DFT results

crystal  symmetry  case  experiment  functional  remark  result
TaTi2C2Si  P3m1  -  -  PET-OMat-S (machine-learned potential)  -  volume per atom 12.4 Å³/atom
GaSbBN3  P3m1  -  -  LAK  doubtful  electronic DOS in a window of about ±0.4 eV centered on the Fermi energy 0.224 states/eV per atom
Li2MgI4  P-42m, tetragonal  -  -  PET-OMAD-S (machine-learned potential)  -  formation energy -1.25 eV atom⁻¹
beta-quartz silicon(IV) oxide  -  +1.5% uniaxial strain along [1-100], other dimensions held  -  BKS (force field)  -  strain energy Es 2.301 meV per atom; uniaxial stress (+ tensile, − compressive) 3.579 GPa
Hg2MgSeTe2  Imm2  -  -  DFT (r2SCAN)  doubtful: it includes the strain energy of another functional's geometry  formation energy -0.53 eV atom⁻¹
Fe2CoPtNi4  Pmmm  -  -  optB88-vdW  -  electronic DOS in a window of about ±0.2 eV centered on the Fermi energy 0.683 states/eV per atom; spin polarization around the Fermi energy -46.78 %; maximum local spin moment 2.798 μ_B
Co3Ni4Cu3  P3m1, trigonal  -2% biaxial strain in the (0001) plane  -  EAM (force field)  -  strain energy Es 10.68 meV per atom; half-trace of the in-plane stress tensor (compression negative) -7.966 GPa
Ga4AsSb3  Amm2, orthorhombic  -  -  PET-MAD-S 1.6 (machine-learned potential)  -  formation energy -0.27 eV atom⁻¹
Nb4WCN4  P3m1, trigonal  -  -  PET-OMat-S (machine-learned potential)  -  C44 173.6 GPa; ν (Hill average) 0.245; vL (polycrystal) 7.812 km s⁻¹; aggregate shear-wave velocity VS 4.542 km s⁻¹; Debye temperature (elastic) 673.0 K
Li3Co2TaO6  C2/m, monoclinic  -  -  MACE-MPA-0 (machine-learned potential)  -  wavenumber of the lowest-lying optical phonon at the Brillouin zone centre (negative if imaginary) 56.68 1/cm
BaVSi2O7  Cmcm  -  -  DFT (r2SCAN)  -  net spin moment 0.09 μB/atom
SrCd2P2  P-3m1, trigonal  -  -  DFT (PBEsol)  without LO-TO splitting  highest optical phonon frequency at Γ 257 1/cm
Sc5Al3N8  R-3m, rhombohedral  at 8 GPa  -  r²SCAN+rVV10  -  harmonic average of the effective mass of holes over crystal directions 0.443 m_e
Mg3Y2As4  P-43m, cubic  +0.75% biaxial strain in the (001) plane  -  DFT (LDA)  -  volume per atom 28.1 Å³/atom
CaMgAsI  Pmm2, orthorhombic  -  -  DFT (PBEsol)  -  ε(0) 10.0
LiAlBr4  Cmmm  -  -  DFT (LDA)  -  volume per atom 23.4 Å³/atom
NaLiSb2F12  R-3m, rhombohedral  -  -  vdW-DF-cx  -  calculated bandgap energy 4.82 eV
ScGaNb2O8  C222  -  -  WC  -  calculated bandgap energy 1.97 eV
VP2O7  P2_1, monoclinic  +2.4% biaxial strain in the (100) plane  -  hybrid DFT (HSE06)  -  net spin moment 0.10 μB/atom
Pd3NiGe2Si2  Pm, monoclinic  +1% biaxial strain in the (001) plane  -  DFT (PBEsol)  -  volume per atom 14.7 Å³/atom
Ni3Cu  Cmmm  -  -  PET-OMat-S (machine-learned potential)  -  formation energy 0.02 eV atom⁻¹
Ga2AsSb  P3m1, trigonal  -  -  DFT (PBEsol)  -  volume per atom 25.6 Å³/atom
AlN  Fm-3m  -  bulk modulus = 295 GPa (powder, diamond anvil cell equation of state)  DFT (PBEsol)  -  bulk elastic modulus 262 GPa
NiBi (nickel bismuthide)  P6_3/mmc, hexagonal  on the lattice of NiSb  -  TPSS  -  net spin moment 0.00 μB/atom